B3LYP predicts that Zn2Mo3O8 (P6_3mc) (DFT+U geometry obtained with the r2SCAN functional) has a calculated E_g of 3.28 eV. In the lab, Zn2Mo3O8 (P63mc) shows a band gap of 1.9 eV.

an optimally tuned hybrid with spin-orbit coupling predicts that rhombohedral SbI3 (R-3) (on the r2SCAN+rVV10 structure) has a calculated E_g (direct) of 2.65 eV. In experiments on SbI3 (R-3), the band gap is 2.3 eV.

r2SCAN meta-GGA gives NaCl-type KBr a formation enthalpy of -1.99 eV/atom. When KBr (Fm-3m) is measured, the formation enthalpy is -394 kJ/mol (298 K).

DFT (PBEsol) gives C15 ScAl2 (Fd-3m) a lattice parameter along the a axis of 7.529 Å. When ScAl2 (Fd-3m) is measured, a = 7.58 Å (powder XRD).

DFT (PBEsol) predicts that SbTeI (C2/m) has a formation enthalpy of -0.21 eV/atom. Experimentally, SbTeI (C2/m) has a formation enthalpy of -55.9 kJ/mol (at 298 K, by electromotive force measurements).

HSEsol predicts that Co2TiSi (Fm-3m) has a cell volume per atom of 11.4 Å³ per atom.

G0W0@r2SCAN gives 2H-SnS2 (structure relaxed with r2SCAN+rVV10) a calculated E_g of 2.59 eV. When it is measured, the band gap is 2.14 eV (300 K, optical absorption).

revTPSS gives zinc-blende ZnS (F-43m) (remark: without LO-TO splitting) an ω_max(Γ) of 265 cm^-1. As measured, it has a highest zone-centre phonon of 277 cm⁻¹ (Raman scattering at room temperature).